Crystal; Symmetry; System; Theory; Remark; Result; lab value
L12 HfRh₃; -; neutral Rh-site vacancy (V_Rh), calculated in a cell of 32 atoms; TPSS; -; mean density of states in a window of roughly ±0.4 eV centred on EF 0.936 states/eV per atom; -
InBPSb; P3m1; (11-20) surface, 3.9 Å film; PBE0@PBE; -; computed Eg (direct) 2.170 eV; -
Ga2AlPAs2; Imm2; (010) surface, 4.0 Å film; PBE; -; ionization energy 5.3 eV; -
In2GaSb3Te9; -; sheet; PBE0@PBE; doubtful; electron affinity 4.3 eV; -
CaCo₂As₂; I4/mmm, no. 139; -; LDA; doubtful: it includes the strain energy of another functional's geometry; formation energy -0.7 eV atom⁻¹; -
Hf2SnS6; C2/m; -; r2SCAN; doubtful: it includes the strain energy of another functional's geometry; formation energy -1.4 eV atom⁻¹; -
Ga₈Te₂SeS₅; P3m1, no. 156; -; PET-OMat-S+D3(BJ) (machine-learned potential); doubtful: the cell and its end members may not have kept one structure; excess enthalpy over a mechanical mixture of P3m1 Ga₄TeSe₃ and P3m1 Ga₄TeS₃ 3.382 meV atom⁻¹; -
TiTaSi₄ (010) surface; Amm2, no. 38; 7.1-Å-thick slab; PBE; -; mean density of states in a window of roughly ±0.2 eV centred on EF 0.477 states/eV per atom; -
TaN (101̄0) surface; P6̄2m, no. 189; 7.5-Å-thick slab; PET-OMAD-S (machine-learned potential); -; surface energy per unit area 2.5 J m⁻²; -
orthorhombic CsPbBr₃ (010) surface; -; 4.5-Å-thick slab; revTPSS; doubtful: it includes the strain energy of another functional's geometry; surface energy per unit area 0.1 J m⁻²; -
scheelite-type NaO₄I; -; -; r2SCAN; -; mean atomic volume 14 Å³/atom; volume = 14.18 Å³/atom (diffraction)
AgCuAu₂Sn₂ (100) surface; Immm, no. 71; 4.1-Å-thick slab; PBE; -; work function φ 4.1 eV; -
In₂Bi (112̄0) surface; P6₃/mmc, no. 194; 8.1-Å-thick slab; PW91; -; surface energy per unit area 0.3 J m⁻²; -
PdPt; -; (101) thin film, ≈11-Å-thick layer, film plane {111} in the underlying cubic frame, outermost Pd exchanged for Au; PBE; -; work function φ 5.5 eV; -
Ga3AsSb2; Pm; Ti substituting for Ga (site 3 of 6), 1 in 12; PBE; doubtful: the moment doesn't fit the electron count, so bands are partly filled on this k-mesh; "total magnetic moment per cell 0.786 Bohr magnetons; maximum local spin moment 0.615 Bohr magnetons"; -
PtSTe; P63mc; sheet, 5 layers; PBE+D3(BJ); doubtful; work function φ 4.2 eV; -
ThCr2Si2-type YIr₂Si₂ (100) surface; -; 6.0-Å-thick slab; PBE; -; work function φ 4.4 eV; -
Sr₂FeO₄; -; (001) thin film, thickness: approx. 12 Å, indexing: ordered cell, substitution: Mg for outermost Sr; PBE; -; "mean nearest-neighbor separation 2.022 angstrom; vertical height h between the lowest and highest atoms 9.987 angstrom; nearest-neighbor distance between a substituted site and the rest of the film 2.227 angstrom"; -
matlockite PbFCl; -; neutral Pb-site vacancy (V_Pb), calculated in a cell of 24 atoms; PBEsol; -; "computed largest energy gap near the Fermi level 3.266 eV; computed energy separation between the highest filled and lowest empty states 0.279 eV"; undoped PbFCl (P4/nmm): band gap = 5.2 eV (single crystal, reflection spectroscopy)
SiC; P-6m2; (11-20) surface, 6.2 Å film; HSE03; -; computed energy band gap 1.2 eV; bulk SiC (4H, P63mc): band gap = 3.26 eV (below 5 K)
Hf₃CN₂; C2/m, no. 12; -; r2SCAN; -; "lattice parameter along the a axis 5.584 angstrom; lattice parameter b 9.701 angstrom; lattice constant c 3.230 angstrom"; -
Ta₄NbC₅ (100) surface; C2/m, no. 12; 4.6-Å-thick slab; r2SCAN; -; work function φ 4.5 eV; -
Al₅InSb₆ (101̄0) surface; P31m, no. 157; 6.5-Å-thick slab; HSE06; -; ionization energy 5.5 eV; -
Si₅C₂Ge₃; Cm, no. 8; -; r2SCAN; -; "lattice parameter along the a axis 11.73 angstrom; lattice parameter b 3.567 angstrom; lattice constant c 8.850 angstrom"; -
GaAl₃N₄; Cm, no. 8; -; LDA; -; "computed largest energy gap near the Fermi level 3.483 eV; computed energy separation between the highest filled and lowest empty states 3.483 eV"; Al0.75Ga0.25N (alloy, wurtzite, P63mc): band gap = 5.25 eV (film, 300 K, deep-UV photoluminescence)
SrMgSe₂; R3̄m, no. 166; -1.5% biaxial strain in the (0001) plane ({111} of the parent cubic lattice); HSE06@PBE; -; "computed largest energy gap near the Fermi level 3.364 eV; computed energy separation between the highest filled and lowest empty states 3.364 eV"; -
InGa₆YN₈; P4̄2m, no. 111; -; PBE; -; "lattice parameter along the a axis 4.705 angstrom; lattice constant c 9.410 angstrom"; -
SrZn₂Si₂ (010) surface; Imm2, no. 44; 6.6-Å-thick slab; PBE; -; surface energy per unit area 0.6 J m⁻²; -
HfMoN₂; P3, no. 143; neutral Mo-site vacancy (V_Mo) (3-fold site), 36-atom supercell, referenced to the pure elements; r2SCAN; -; ΔEf 3.9 eV; -
CoNi₅Cu₂; Pm, no. 6; -; EAM (force field); -; mean atomic volume 11 Å³/atom; -
InGaAlN3; P3m1; Si substituting for Ga, 1 in 4; SCAN; -; "computed largest energy gap near the Fermi level 0.882 eV; computed energy separation between the highest filled and lowest empty states 0.000 eV"; -
HfZrS₄ (010) surface; P2₁/c, no. 14; 12.5-Å-thick slab; HSE06@PBE; -; computed energy band gap 1.9 eV; -